First-principles data

We ran r²SCAN on Ru4MoGe3 (I4/mmm, tetragonal) and found that its net moment is 0.22 μB per atom.

When Ni2BiF9 (P321, trigonal) is calculated with MS0, the net moment is 0.17 μB per atom.

When Mn2CoGe (P4/mmm) (-1.5% biaxial strain in the (001) plane) is calculated with PBEsol+SOC, the net moment is 1.24 μB per atom. Experimentally, unstrained Mn2CoGe (F-43m) has a saturation moment per atom of 0.7475 μB (polycrystal, 5 K, SQUID).

We ran r²SCAN on Al2NiIr2FeHf2 (P-4m2, tetragonal) and found that its net moment is 0.03 μB per atom.

When Mn3Ge (I4/mmm, tetragonal) is calculated with optB88-vdW, the net moment is 0.23 μB per atom. In the lab, it shows a saturation moment per atom of 0.23 μB (D0_22, 298 K, composition Mn3.4Ge).

When SnVW2S8 (Imm2, orthorhombic) (under biaxial strain of -2.25% in the (010) plane, other dimensions fixed) is calculated with r2SCAN+D3(BJ), the net moment is 0.11 μB per atom.

We ran r²SCAN on CoFe3Si4 (R3, rhombohedral) ((0001) biaxial strain, ε = +1.2%) and found that its net moment is 0.41 μB per atom.

We ran r²SCAN on NiCuCl3I (P1, triclinic) (remark: not the ground state) and found that its net moment is 0.50 μB per atom.

We ran r2SCAN+rVV10 on Mn2KF7 (Cmmm, orthorhombic) and found that its net moment is 0.80 μB per atom.

When Au6MnHf (C2/m, monoclinic) (+3.6% axial strain along [010] at fixed cross-section) is calculated with HISS, the net moment is 0.59 μB per atom.

When Na2PdNiO4 (P2/m) (spins up-up-down) is calculated with PBEsol, the net moment is 0.08 μB per atom.

When Ag3Ni2 (I4/mmm, tetragonal) is calculated with HSE06 (remark: doubtful: the cell isn't fully relaxed), the net moment is 0.39 μB per atom.

When Fe2RhCo2NiGa2 (P-4m2) is calculated with AM05+SOC, the net moment is 1.12 μB per atom.

We ran PBEsol on GaFeCr2N (P4/mmm, tetragonal) ((001) biaxial strain, ε = +2.4%) and found that its net moment is 0.28 μB per atom.

When UGe2 (Cmmm) is calculated with HSEsol, the net moment is 0.64 μB per atom. Measurements on it find a saturation moment per atom of 0.467 μB (low temperature).

When Mn3Sn (Pm-3n) is calculated with WC (remark: not the ground state), the net moment is 2.65 μB per atom.